With HSE06, we obtain for Pb substituting for Sc in Sc2O3 (R-3c) (25% Pb) a calculated widest gap near the Fermi level of 3.159 eV, a calculated gap between filled and empty levels of 0.760 eV, a net spin moment of the cell of 1 μB and a largest spin moment on one atom of 0.192 μB. Experimentally, undoped Sc2O3 (Ia-3) has a band gap of 6.0 eV (approximate).
Calculations on a neutral phosphorus-on-zinc antisite defect in Zn4ZrP2As2 (P4/mmm) (36-atom cell) with PBEsol yield a density of states within about 0.4 eV of the Fermi level of 0.222 states/eV per atom.
With PBEsol, we obtain for a neutral tellurium vacancy defect (site 2 of 5) in Bi4P2Te5Se (P3m1) (36-atom cell, from the pure elements) a formation energy of 1.3 eV.
With PBEsol, we obtain for F substituting for O (1-fold site) in Pb2CuTeO6 (I4/m) (1 in 30) (remark: doubtful) a substitution energy of -1.8 eV.
Calculations on C substituting for N (site 1 of 2) in β-Si3N4 (P63/m) (1 in 16) with PBE+D3(BJ) yield a net spin moment of the cell of 1 μB and a largest spin moment on one atom of 0.697 μB.
With r2SCAN, we obtain for B2 LiHg a volume of 18 Å³/atom. Experimentally, it has a volume of 17.76 Å³/atom (diffraction).
With PBE, we obtain for C1b MnPtSb a lattice constant a of 6.229 Å, a density of 10.22 g/cm³, a mean distance to the nearest neighbour of 2.697 Å and a shortest distance between two atoms of 2.697 Å. In the lab, MnPtSb (F-43m) shows a = 6.2 Å (single crystal) and a density of 10.38 g/cm³ (C1b, slowly cooled from 850 C, ordered).
With HSEsol, we obtain for the (010) surface of lead zirconate titanate 50/50 (Pb2ZrTiO6) (Amm2) (16.0 Å film) an electron affinity of 2.8 eV.
With PW91, we obtain for the (100) surface of CoNi2Si6 (Immm) (7.6 Å film) a density of states within about 0.2 eV of the Fermi level of 0.263 states/eV per atom.
With LDA, we obtain for Ba4ZrPb3O12 (Im-3m) a density of 8.017 g/cm³, a mean distance to the nearest neighbour of 2.271 Å, a lattice constant a of 8.445 Å, a mean distance from Zr to its 6 nearest neighbours of 2.069 Å and a mean distance from Pb to its 6 nearest neighbours of 2.126 Å.
Calculations on MoGeSi (I4mm) with PET-OMat-S (machine-learned potential) yield a shear modulus (Hill average) of 140.3 GPa, a Young's modulus (Hill average) of 332.1 GPa, an elastic constant C11 of 324.7 GPa, an elastic constant C12 of 113.2 GPa, an elastic constant C13 of 80.96 GPa and an elastic constant C33 of 373.2 GPa.
Calculations on ScGeBiTe4 (R3m) with r2SCAN+rVV10 yield a calculated widest gap near the Fermi level of 0.898 eV and a calculated gap between filled and empty levels of 0.898 eV.
Calculations on CoNi2PdGe2Si2 (Pm) with SevenNet-0 (machine-learned potential) yield a shear modulus (Hill average) of 33.24 GPa, a Young's modulus (Hill average) of 92.26 GPa, a highest zone-centre vibration of the computed cell of 358.4 cm⁻¹ and an energy of mixing from CoNi3Ge2Si2 and CoPd3Ge2Si2 in the Pm structure of 14.19 meV/atom.
With PBE, we obtain for LiBaGaP2 (100) (I-4m2) (6.0 Å film) a work function of 3.8 eV.
With PBEsol, we obtain for a neutral osmium vacancy defect in CsOs2O6 (I41/amd) (36-atom cell) (remark: doubtful: the average over energy may be far from the value at the Fermi level itself, and can even change the other way) a density of states within about 0.4 eV of the Fermi level of 0.492 states/eV per atom.
Calculations on a neutral sulfur-on-selenium antisite defect in Zn3SSeTe (P3m1) (24-atom cell) with PBE yield a calculated widest gap near the Fermi level of 0.388 eV and a calculated gap between filled and empty levels of 0.388 eV.